Computed values

Calculations on Ti2SnS5Se [P3m1] with rVV10 yield a C33 of 41.21 GPa, a C44 of 9.85 GPa and a Poisson's ratio (Voigt–Reuss–Hill average) of 0.256.
Calculations on TaNbMo4 [P-3m1] with DFT-PBEsol yield a C33 of 342.8 GPa, a C44 of 118.8 GPa, a Poisson's ratio (Voigt–Reuss–Hill average) of 0.320, a polycrystalline longitudinal sound velocity of 5.841 km s⁻¹, a polycrystalline shear wave velocity of 3.003 km s⁻¹ and a Θ_D (elastic) of 397.6 K.
Calculations on TiZrPtS6 [P3m1] with rVV10 yield a C33 of 41.91 GPa, a C44 of 13.95 GPa and a Poisson's ratio (Voigt–Reuss–Hill average) of 0.241.
With DFT-PBEsol, we obtain for Zr2V3Al [R-3m] a C33 of 233.2 GPa, a C44 of 49.10 GPa, an in-plane Drude plasma frequency of 3.968 eV, a bulk resistivity × MFP, directional mean of 8.175 10⁻¹⁶ Ω m², an in-plane ρλ product of 7.916 10⁻¹⁶ Ω m² and a Poisson's ratio (Voigt–Reuss–Hill average) of 0.363.
Calculations on NbW5Ta2 [I4/mmm] with DFT-PBEsol yield a C33 of 463.7 GPa, a C44 of 102.3 GPa, a Poisson's ratio (Voigt–Reuss–Hill average) of 0.318, a polycrystalline longitudinal sound velocity of 4.957 km s⁻¹, a polycrystalline shear wave velocity of 2.562 km s⁻¹ and a Θ_D (elastic) of 337.0 K.
With DFT-PBEsol, we obtain for Zr4CSb2P [P-3m1] a C33 of 219.3 GPa, a C44 of 120.4 GPa, a Poisson's ratio (Voigt–Reuss–Hill average) of 0.333, a polycrystalline longitudinal sound velocity of 5.359 km s⁻¹, a polycrystalline shear wave velocity of 2.681 km s⁻¹ and a Θ_D (elastic) of 335.6 K.
With DFT-PBEsol, we obtain for Ti5Ir [P4/mmm] a C33 of 160.1 GPa, a C44 of 84.13 GPa, a Poisson's ratio (Voigt–Reuss–Hill average) of 0.311, a polycrystalline longitudinal sound velocity of 5.460 km s⁻¹, a polycrystalline shear wave velocity of 2.861 km s⁻¹ and a Θ_D (elastic) of 379.1 K.
Calculations on NbPtS3Se [P3m1] with rVV10 yield a C33 of 42.53 GPa, a C44 of 17.06 GPa and a Poisson's ratio (Voigt–Reuss–Hill average) of 0.247.
Calculations on Ba3Ti2O6 [I4/mmm] with DFT-r2SCAN yield a C33 of 141.5 GPa, a C44 of 45.25 GPa, a Poisson's ratio (Voigt–Reuss–Hill average) of 0.266, a polycrystalline longitudinal sound velocity of 5.651 km s⁻¹, a polycrystalline shear wave velocity of 3.191 km s⁻¹ and a Θ_D (elastic) of 422.0 K.
Calculations on BaAg2S2 [I4/mmm] with DFT-r2SCAN yield a C33 of 95.22 GPa, a C44 of 16.75 GPa, a Poisson's ratio (Voigt–Reuss–Hill average) of 0.324, a polycrystalline longitudinal sound velocity of 3.850 km s⁻¹, a polycrystalline shear wave velocity of 1.966 km s⁻¹ and a Θ_D (elastic) of 231.5 K.
With DFT-PBEsol, we obtain for PtNi3Si2 [P4mm] a C33 of 391.3 GPa, a C44 of 54.17 GPa, a direction-averaged ω_p of 3.420 eV, an in-plane Drude plasma frequency of 3.611 eV, a c-axis Drude plasma frequency of 3.002 eV and a bulk resistivity × MFP, directional mean of 25.28 10⁻¹⁶ Ω m².
Calculations on Mg2Ti2Zr [I4/mmm] with DFT-PBEsol yield a C33 of 69.13 GPa, a C44 of 62.67 GPa, a Poisson's ratio (Voigt–Reuss–Hill average) of 0.302, a polycrystalline longitudinal sound velocity of 5.265 km s⁻¹, a polycrystalline shear wave velocity of 2.803 km s⁻¹ and a Θ_D (elastic) of 344.3 K.
Calculations on Cs3O4F [I4/mmm] with DFT-PBEsol yield a C33 of 41.81 GPa, a C44 of 4.50 GPa, a Poisson's ratio (Voigt–Reuss–Hill average) of 0.318, a polycrystalline longitudinal sound velocity of 2.742 km s⁻¹, a polycrystalline shear wave velocity of 1.417 km s⁻¹ and a Θ_D (elastic) of 165.1 K.
Calculations on HgZn4SSe4 [R3m] with DFT-PBEsol yield a C33 of 118.5 GPa, a C44 of 22.00 GPa, a Poisson's ratio (Voigt–Reuss–Hill average) of 0.324, a polycrystalline longitudinal sound velocity of 4.054 km s⁻¹, a polycrystalline shear wave velocity of 2.068 km s⁻¹ and a Θ_D (elastic) of 243.0 K.
Calculations on Ti4AuZn [P4/mmm] with DFT-PBEsol yield a C33 of 154.9 GPa, a C44 of 111.0 GPa, a direction-averaged ω_p of 3.099 eV, an in-plane Drude plasma frequency of 3.211 eV, a c-axis Drude plasma frequency of 2.861 eV and a bulk resistivity × MFP, directional mean of 15.44 10⁻¹⁶ Ω m².
With DFT-PBEsol, we obtain for AgLa3Y2 [P4/mmm] a C33 of 44.23 GPa, a C44 of 26.04 GPa, a direction-averaged ω_p of 3.352 eV, an in-plane Drude plasma frequency of 3.878 eV, a c-axis Drude plasma frequency of 1.907 eV and a bulk resistivity × MFP, directional mean of 14.05 10⁻¹⁶ Ω m².
Calculations on AuAl3P4 [P3m1] with DFT-PBEsol yield a C33 of 153.8 GPa, a C44 of 18.81 GPa, a Poisson's ratio (Voigt–Reuss–Hill average) of 0.362, a polycrystalline longitudinal sound velocity of 5.544 km s⁻¹, a polycrystalline shear wave velocity of 2.575 km s⁻¹ and a Θ_D (elastic) of 315.4 K.
Calculations on CaTlN [P4/nmm] with DFT-PBEsol yield a C33 of 111.2 GPa, a C44 of 43.62 GPa, a Poisson's ratio (Voigt–Reuss–Hill average) of 0.261, a polycrystalline longitudinal sound velocity of 3.905 km s⁻¹, a polycrystalline shear wave velocity of 2.220 km s⁻¹ and a Θ_D (elastic) of 276.4 K.
Calculations on GaN [P42/mnm] with DFT-PBEsol yield a C33 of 368.9 GPa, a C44 of 85.69 GPa, a Poisson's ratio (Voigt–Reuss–Hill average) of 0.284, a theoretical Vickers hardness (H_v, empirical model) of 13.35 GPa, a polycrystalline longitudinal sound velocity of 7.086 km s⁻¹ and a polycrystalline shear wave velocity of 3.889 km s⁻¹. In the lab, GaN (P63mc) shows a Poisson's ratio of 0.18 (single crystal, 298 K) and a transverse speed of sound of 4.444 km/s (single crystal, average of measured single-crystal elastic constants). In the lab, GaN (phase not stated) shows a Vickers hardness of 10.8 GPa (single crystal, 298 K, average over 0.5-3 N loads). In the lab, GaN (wurtzite, P63mc) shows a longitudinal speed of sound of 8 km/s.
With DFT-PBEsol, we obtain for AgRu7 [P4/mmm] a C33 of 404.1 GPa, a C44 of 166.9 GPa, a Poisson's ratio (Voigt–Reuss–Hill average) of 0.267, a polycrystalline longitudinal sound velocity of 6.303 km s⁻¹, a polycrystalline shear wave velocity of 3.556 km s⁻¹ and a Θ_D (elastic) of 490.9 K.
With DFT-PBEsol, we obtain for ZrTiPd2Cu2Al2 [P-4m2] a C33 of 181.5 GPa, a C44 of 71.14 GPa, a Poisson's ratio (Voigt–Reuss–Hill average) of 0.376, a polycrystalline longitudinal sound velocity of 5.348 km s⁻¹, a polycrystalline shear wave velocity of 2.384 km s⁻¹ and a Θ_D (elastic) of 326.2 K.
With DFT-PBEsol, we obtain for CuAg2Al [I4/mmm] a C33 of 136.6 GPa, a C44 of 64.08 GPa, a Poisson's ratio (Voigt–Reuss–Hill average) of 0.372, a polycrystalline longitudinal sound velocity of 4.534 km s⁻¹, a polycrystalline shear wave velocity of 2.045 km s⁻¹ and a Θ_D (elastic) of 279.4 K.
With DFT-PBEsol, we obtain for Ca2HgNSb [P4/mmm] a C33 of 112.1 GPa, a C44 of 41.09 GPa, a Poisson's ratio (Voigt–Reuss–Hill average) of 0.268, a polycrystalline longitudinal sound velocity of 4.207 km s⁻¹, a polycrystalline shear wave velocity of 2.368 km s⁻¹ and a Θ_D (elastic) of 283.6 K.
Calculations on Rb3MoO3F3 [R3] with DFT-PBEsol yield a C33 of 35.47 GPa, a C44 of 15.91 GPa, a Poisson's ratio (Voigt–Reuss–Hill average) of 0.325, a polycrystalline longitudinal sound velocity of 3.476 km s⁻¹, a polycrystalline shear wave velocity of 1.768 km s⁻¹ and a Θ_D (elastic) of 221.9 K.